First-principles data

DFT (PBEsol) run on Al2MnNi (P4/mmm, no. 123) finished: magnetic moment = 0.52 μB/atom [observed: Ni0.5Mn0.5Al (alloy, Pm-3m): saturation moment per atom = 0.385 μB (4 K, vibrating sample magnetometry)]
rev-vdW-DF2 run on ordered BiSbS0.5Te2.5 (R3m, no. 160), ε_[11-20] = +2%, uniaxial finished: volume = 32.3 Å³/atom
r2SCAN+rVV10 run on CoPSe4 (C2/m, no. 12) finished: density = 5.603 g/cm³, mean distance to the nearest neighbour = 2.367 Å, lattice constant a = 11.87 Å, lattice constant b = 3.453 Å, lattice constant c = 5.964 Å, β of the conventional cell = 100.2 °
MACE-MPA-0 (machine-learned potential) run on BMoW (P4/mbm, no. 127) finished: elastic constant C44 = 158.7 GPa, Poisson's ratio (Hill average) = 0.296, longitudinal speed of sound in a polycrystal = 6.348 km/s, transverse speed of sound in a polycrystal = 3.415 km/s, elastic Debye temperature = 493.0 K
DFT-LDA run on D022 Al3Ti finished: volume = 15.2 Å³/atom
HSE06+D3 run on α-CF4 (C2/c, no. 15) finished: volume = 13.2 Å³/atom [observed: volume = 13.28 Å³/atom (diffraction)]
r2SCAN meta-GGA run on LaFeCuAl5 (Imm2) finished: longest distance from La to its first shell of neighbours = 3.604 Å
DFT (PBEsol) run on FePt3 (I4/mmm, no. 139), under biaxial strain of -1.5% in the (001) plane finished: strain normal to the (001) plane = 1.838 %
DFT (PBEsol) run on InLu3Mg2 (Cmmm, no. 65) finished: density of states within about 0.2 eV of the Fermi level = 0.814 states/eV per atom
PET-OMat-S (machine-learned potential) run on LaLuMg2 (Fm-3m, no. 225) finished: formation energy = -0.07 eV/atom
DFT (PBEsol) run on ordered Zr0.5Ti0.5Si2 (P-1, no. 2) finished: volume = 15.2 Å³/atom
MS-PBEl run on Co5Al (P-62m), +2% biaxial strain in the (0001) plane, other dimensions held finished: density of states within about 0.2 eV of the Fermi level = 0.788 states/eV per atom, spin polarisation near the Fermi level = -56.75 %, largest spin moment on one atom = 1.697 μB
rev-vdW-DF2 run on WSbBi (C2/m) (remark: doubtful: it relaxed to a cell whose proportions differ from the given one's by over 8%) finished: volume = 25.3 Å³/atom
r2SCAN meta-GGA run on CrGa12 (Im-3, no. 204) (remark: doubtful; without LO-TO splitting) finished: highest zone-center phonon = 227 cm-1
DFT (PBEsol) run on CoFe2Ge8Ni (Immm, no. 71), under biaxial strain of +1.6% in the (010) plane finished: longest distance from Ni to its first shell of neighbours = 2.368 Å, strain normal to the (010) plane = -0.376 %
r2SCAN meta-GGA run on Co3FeSi2 (C2/m, no. 12) (remark: doubtful: it includes the strain energy of another functional's geometry) finished: formation energy = -0.36 eV/atom
r2SCAN meta-GGA run on ordered Zr0.25Ti0.75O2 (Pm, no. 6) finished: volume = 12.1 Å³/atom
HSE06 hybrid DFT run on ordered RbTe0.5Se0.5S2 (P1, no. 1), ε_[001] = +1.2%, uniaxial finished: lattice constant a = 6.304 Å, lattice constant b = 6.253 Å, lattice constant c = 7.445 Å, density = 3.210 g/cm³, mean distance to the nearest neighbour = 2.463 Å, shortest distance from Te to its first shell of neighbours = 2.614 Å
HSE06+D3 run on C12H10Cl2ZnN2O4 (P-1, no. 2), ε_[100] = -3%, uniaxial finished: lattice constant a = 3.495 Å, lattice constant b = 6.666 Å, lattice constant c = 14.10 Å, density = 1.982 g/cm³, mean distance to the nearest neighbour = 1.252 Å, shortest distance from O to its first shell of neighbours = 1.015 Å
PET-OMAD-S (machine-learned potential) run on SSe5Si5 (Cm, no. 8) finished: formation energy = -0.15 eV/atom
r2SCAN meta-GGA run on Al3Ga3Sb4As2 (P3m1) finished: density = 4.748 g/cm³, mean distance to the nearest neighbour = 2.566 Å, lattice constant a = 4.245 Å, lattice constant c = 20.78 Å, mean distance from the Ga site to its first shell of neighbours = 2.589 Å
HSE06 hybrid DFT run on Zn5Cu (P4/mmm) finished: density of states within about 0.2 eV of the Fermi level = 0.255 states/eV per atom
r2SCAN meta-GGA run on CuGaCl4 (I-4) finished: lowest optical phonon at the zone centre (negative if imaginary) = 54.48 cm⁻¹
DFT (PBEsol) run on Bi6O12Te (R-3, no. 148) finished: volume = 15.2 Å³/atom